Simulation summary

AlBN2 in Amm2 | rev-vdW-DF2 (remark: doubtful) | lattice constant a: 5.602 Å
ordered Si1.5Ge1.5N4 in Pm, no. 6, under biaxial strain of +2.4% in the (001) plane | PBE | electron band mass: 0.35 mₑ
PdTa2S5Se, nanosheet, +3% uniaxial strain along the shortest lattice vector | PBEsol (remark: doubtful) | WF: 5.52 eV
ordered Si0.75Ge0.25O2 in P1, no. 1 | MACE-MPA-0 (machine-learned potential) | E_f: -2.64 eV per atom
YGaAl2N4 in Cm, no. 8 | LAK | average volume per atom: 12.7 Å³ per atom
L12 TaIr3 in Pm-3m | PW91 | B0: 324 GPa
VAlB4 in Pmmm | PBE | lowest zone-center optical phonon frequency (negative if imaginary): 225.2 cm^-1
Sc3In2N5 in R-3m, +2% uniaxial strain along [0001] | PET-OMAD-S+D3(BJ) (machine-learned potential) | total energy per atom referenced to zero strain: 4.712 meV/atom | uniaxial stress (tension positive): 6.668 GPa
InBN2 in P-6m2, no. 187 | rev-vdW-DF2 | average volume per atom: 12.0 Å³ per atom
ordered W0.25Mo0.75Te2 in Imm2, no. 44, -1% axial strain in the [100] direction | rev-vdW-DF2 | longest W–X distance (X = first-shell neighbor): 2.736 Å | average lateral strain: 0.194 %
PtCu4Al5 in C2/m | PET-OMat-S (machine-learned potential) (remark: without LO-TO splitting) | top zone-centre optical mode: 369 cm^-1
FeCoMnNi in Pmmm, no. 47, -1% axial strain in the [100] direction | PBEsol | DOS near EF (about ±0.2 eV): 1.399 states/eV per atom | ⟨vF⟩: 2.537 10⁵ m/s | spin polarization around the Fermi energy: 36.72 % | largest single-site spin moment (m_max): 1.624 μB | total energy per atom referenced to zero strain: 0.656 meV/atom | uniaxial stress (tension positive): -2.012 GPa
ordered SrHf0.5Zr0.5O3 in P4/m, no. 83 | SevenNet-l3i5 (machine-learned potential) | E_f: -3.31 eV per atom
TiMoN2 in P-3m1 | PET-OMat-S (machine-learned potential) | average volume per atom: 9.9 Å³ per atom
Sr2RuSnO6 in I4/m, no. 87, -0.8% axial strain in the [001] direction | PBE | magnetization M: 0.20 μ_B/atom
rock-salt MnTe in Fm-3m | r2SCAN (remark: not the ground state) | calculated VBM–CBM gap: 0.00 eV [lab value: MnTe (P63/mmc): band gap 1.3 eV (approximate)]
Mg4GeHfO8 in P3m1, no. 156 | SevenNet-0 (machine-learned potential) | lowest zone-center optical phonon frequency (negative if imaginary): 24.84 cm^-1
1T-PtSe2 in P-3m1, no. 164 | vdW-DF-cx | average volume per atom: 20.8 Å³ per atom [lab value: volume 20.18 Å³/atom (diffraction)]
ordered Cd0.5Zn0.5S in P-4m2, no. 115, under biaxial strain of -1.5% in the (001) plane | PBE | total energy per atom referenced to zero strain: 2.371 meV/atom | average in-plane stress (tensile positive): -1.012 GPa
L10 NiPd in P4/mmm | PBE | E_f: 0.03 eV per atom
Mg2ZnO3 in P3m1, no. 156 | r2SCAN | lattice constant a: 3.268 Å | c lattice constant: 15.31 Å | theoretical density: 3.800 g cm⁻³ | mean nearest-neighbour distance: 1.971 Å | shortest Zn nearest-neighbour distance: 1.980 Å | longest Zn–X distance (X = first-shell neighbor): 1.990 Å
corundum-type Mg4Ta2O9, under biaxial strain of -1.5% in the (11-20) plane | r2SCAN | total energy per atom referenced to zero strain: 5.050 meV/atom | average in-plane stress (tensile positive): -4.932 GPa
delta-WN in P-6m2, no. 187, under biaxial strain of +1.6% in the (0001) plane | PBEsol | strain component in the direction normal to (0001): -1.236 %
K2CaC2O6 in R-3m, no. 166 | PBE | lattice constant a: 5.444 Å | c lattice constant: 18.57 Å | theoretical density: 2.490 g cm⁻³ | mean nearest-neighbour distance: 1.680 Å | shortest Ca nearest-neighbour distance: 2.344 Å | longest Ca–X distance (X = first-shell neighbor): 2.344 Å [lab value: a = 5.387, c = 18.16 Å (diffraction), density 2.61 g/cm³ (bütschliite, X-ray density)]